Simulation summary

With r2SCAN+rVV10, we obtain for Y2Ag2Cd3 (space group C2/m) an atomic volume of 22.3 Å^3/atom. Calculations on laitakarite (Bi4Se3) (space group R-3m) with r2SCAN+D3(BJ)-ATM yield an atomic volume of 30.8 Å^3/atom. As measured, Bi4Se3 (R-3m) has a volume of 30.08 Å³/atom (diffraction). Calculations on Ra2SH2 (space group I4/mmm) with PBEsol yield an atomic volume of 23.9 Å^3/atom. Calculations on MoPd6Au2 (space group C2/m) with MACE-MPA-0 (machine-learned potential) yield an atomic volume of 15.9 Å^3/atom.